Simulation summary

Q: What does PBEsol give for SrPdCuZn (R3m)?
A: The resistivity ρ at 300 K is 11.6 μΩ cm.

Q: What does PBEsol give for PbS2Se2Sn2Zn (Cm)?
A: The reciprocal of the direction-averaged inverse hole effective mass is 0.271 m_0, the G_VRH is 15.51 GPa, the VRH Young's modulus is 40.55 GPa, the maximum zone-centre vibrational frequency of the computational cell is 267.1 cm⁻¹, the enthalpy of mixing ΔH_mix from the Cm end members PbSn2ZnS4 and PbSn2ZnSe4 is 6.396 meV atom⁻¹ and the Poisson's ratio ν_H in the Hill approximation is 0.307.

Task: estimate the PBEsol result for HfZr3Ta4N4 (I4mm).
Answer: lowest optical phonon frequency at Γ (imaginary shown as negative) 110.0 cm⁻¹

Task: estimate the r²SCAN+D3(BJ)-ATM result for Li2ZnGeS4 (I-42m).
Answer: average volume per atom 19.4 Å3/atom
In experiments on Li2ZnGeS4 (Pc), the volume is 19.84 Å³/atom (296 K, diffraction).

Q: What does HSE06 give for AlMnSn (Pnma) (+1.6% (001) biaxial strain)?
A: The lowest optical phonon frequency at Γ (imaginary shown as negative) is 92.01 cm⁻¹.

Q: What does HSE06 give for ordered Ga0.5Al0.5P0.25As0.75 (Cm)?
A: The calculated lowest direct bandgap is 1.768 eV.

Task: estimate the r2SCAN result for Ge2MnSe4 (R-3m) (remark: doubtful: it includes the strain energy of another functional's geometry).
Answer: formation energy per atom -0.41 eV atom⁻¹

Q: What does HSE06 give for Cd4S3Se (I4/mmm)?
A: The calculated lowest direct bandgap is 1.754 eV.

Q: What does PBEsol give for AsAuC2Mo4 (P-6m2)?
A: The incompressibility is 233 GPa.

Task: estimate the PBEsol result for Hf3OTa (Pm-3m) (+3% [110] uniaxial strain) (remark: without LO-TO splitting).
Answer: highest-frequency Γ mode without LO–TO splitting 532 cm⁻¹

Q: What does PBEsol give for alpha-AgGaO2 (R-3m) (+3% [1-100] uniaxial strain, lateral dimensions fixed)?
A: The mean NN distance is 2.025 angstrom, the minimum distance from Ga to its nearest neighbors is 2.003 angstrom and the longest Ga–neighbour distance in the first coordination sphere is 2.040 angstrom.

Q: What does PBEsol give for Na2BiIO6 (Fm-3m)?
A: The lowest optical phonon frequency at Γ (imaginary shown as negative) is -154.6 cm⁻¹, the mean clamped-ion dielectric constant is 5.354, the long-wavelength index of refraction (isotropic average) is 2.314 and the birefringence (n_e − n_o) is 0.000.

Task: estimate the r2SCAN result for CsInO4RbY (P2/m) (remark: without LO-TO splitting).
Answer: highest-frequency Γ mode without LO–TO splitting 487 cm⁻¹

Task: estimate the rev-vdW-DF2 result for BGaP2 (R3m).
Answer: lowest optical phonon frequency at Γ (imaginary shown as negative) 125.2 cm⁻¹

Task: estimate the r2SCAN result for TaAl (P21/m).
Answer: average volume per atom 16.6 Å3/atom

Q: What does r2SCAN give for FK2O2Rh (P-3m1)?
A: The lattice parameter along the a axis is 3.262 angstrom, the cell parameter along the c axis is 9.040 angstrom, the crystal density is 4.625 g cm⁻³ and the mean NN distance is 2.327 angstrom.